Computed values

Q: What does DFT (r2SCAN) give for Co4NiCu2 (space group C2/m)?
A: The average volume per atom is 11 Å3/atom.

Task: estimate the DFT-PBEsol result for the (100) facet of tetragonal HfWO4 (space group I41md) (10.2 Å thick layer).
Answer: D(E) averaged from about 0.2 eV below to about 0.2 eV above EF 0.292 states/eV per atom

Q: What does optPBE-vdW give for neutral hydrogen at an interstitial site (H_i) in tetragonal TiPd4Au3 (space group I4/mmm) (32-atom cell, chemical potentials of the pure elements) (remark: doubtful: it includes the strain energy of another functional's geometry)?
A: The defect formation enthalpy ΔHf is 0.6 eV.

Q: What does hybrid DFT (HSE06) give for a nickel atom occupying a palladium lattice site (NiPd) in orthorhombic HfPdSi (space group Pnma) (12.5% Ni doping)?
A: The calculated HOMO-LUMO gap is 0.000 eV.

Task: estimate the hybrid DFT (HSE06) result for a neutral vacant strontium site (VSr) in monoclinic Sr2Au6AgZn (space group C2/m) (supercell of 30 atoms).
Answer: D(E) averaged from about 0.4 eV below to about 0.4 eV above EF 0.296 states/eV per atom

Task: estimate the hybrid DFT (HSE06) result for rhombohedral Na2ScO6I (space group R-3).
Answer: calculated largest spacing between adjacent energy levels near the Fermi level 4.416 eV and calculated HOMO-LUMO gap 4.416 eV

Q: What does DFT-PBEsol give for a thin (110)-oriented layer of Ca3SnSe4 (~12 Å thick ({100} of the parent cubic lattice))?
A: The EA is 2.8 eV.

Task: estimate the DFT-PBEsol result for the (11-20) facet of hexagonal Sc4SnBiN2 (space group P-6m2) (6.6 Å thick layer).
Answer: surface formation energy 1.4 J m-2

Task: estimate the DFT (r2SCAN) result for the (10-10) facet of InN (9.2 Å thick layer).
Answer: EA 4.7 eV
In the lab, InN (P63mc) shows an electron affinity of 5.8 eV.

Task: estimate the hybrid DFT (HSE06) result for monoclinic KAuCl4 (space group P21/c).
Answer: average volume per atom 31 Å3/atom
In experiments on it, the volume is 27.61 Å³/atom (diffraction).

Q: What does WC give for the (001) facet of orthorhombic YCoAl2 (space group Cmcm) (7.0 Å thick layer) (remark: doubtful: it includes the strain energy of another functional's geometry)?
A: The surface formation energy is 1.8 J m-2.

Q: What does DFT (r2SCAN) give for a neutral Li vacancy in KLi6IrO6 (space group R-3m) (28-atom cell, from the pure elements)?
A: The defect formation enthalpy ΔHf is 2.6 eV.

Q: What does DFT (LDA) give for the (11-20) facet of rhombohedral In5P3As2 (space group R-3m) (3.9 Å thick layer)?
A: The D(E) averaged from about 0.2 eV below to about 0.2 eV above EF is 0.322 states/eV per atom.

Q: What does r2SCAN+SOC give for a zinc atom occupying a tin lattice site (ZnSn) (site 2 of 3) in orthorhombic La4GaSn3 (space group Pmm2) (1 out of 12)?
A: The D(E) averaged from about 0.4 eV below to about 0.4 eV above EF is 0.835 states/eV per atom.

Task: estimate the DFT (r2SCAN) result for a scandium atom occupying a barium lattice site (ScBa) (10-fold site) in tetragonal Ba3SiO5 (space group I4/mcm) (1 out of 12).
Answer: substitution energy 1.6 eV

Q: What does DFT (r2SCAN) give for the (10-10) facet of rhombohedral CaPd4Ga2Al (space group R-3m) (3.7 Å thick layer)?
A: The ⟨dNN⟩ is 2.539 angstrom, the distance between the top and bottom atomic planes of the slab is 4.402 angstrom and the smallest interatomic separation is 2.351 angstrom.

Task: estimate the DFT-PBEsol result for a neutral S vacancy (site 2 of 2) in ZnGa2S2Te2 (space group P1) (35-atom cell).
Answer: calculated largest spacing between adjacent energy levels near the Fermi level 1.280 eV and calculated HOMO-LUMO gap 1.280 eV

Q: What does TM give for tetragonal Sc4PdGa3 (space group P4/mmm)?
A: The D(E) averaged from about 0.4 eV below to about 0.4 eV above EF is 0.569 states/eV per atom.

Q: What does hybrid DFT (HSE06) give for tetragonal ScTiHf2Pd12 (space group I4/mmm) (remark: doubtful: it includes the strain energy of another functional's geometry)?
A: The enthalpy of formation is -1.0 eV atom⁻¹.

Q: What does optB86b-vdW give for the (11-20) facet of trigonal CrWCN (space group P3m1) (4.2 Å thick layer)?
A: The magnetic moment per atom is 0.1 μB per atom.

Task: estimate the hybrid DFT (HSE06) result for the (10-10) facet of rhombohedral YNi2Ga (space group R-3m) (11.8 Å thick layer).
Answer: calculated electronic band gap 0.0 eV

Q: What does rVV10 give for monoclinic NbWS2Te2 (space group Cm)?
A: The average volume per atom is 23 Å3/atom.

Task: estimate the DFT-PBEsol result for the (100) facet of monoclinic In5Sn2Bi4 (space group P2/m) (8.3 Å thick layer).
Answer: ⟨dNN⟩ 3.064 angstrom, distance between the top and bottom atomic planes of the slab 6.394 angstrom and smallest interatomic separation 2.885 angstrom

Task: estimate the DFT-PBEsol result for MgHf2O5 (space group Cmcm).
Answer: average volume per atom 13 Å3/atom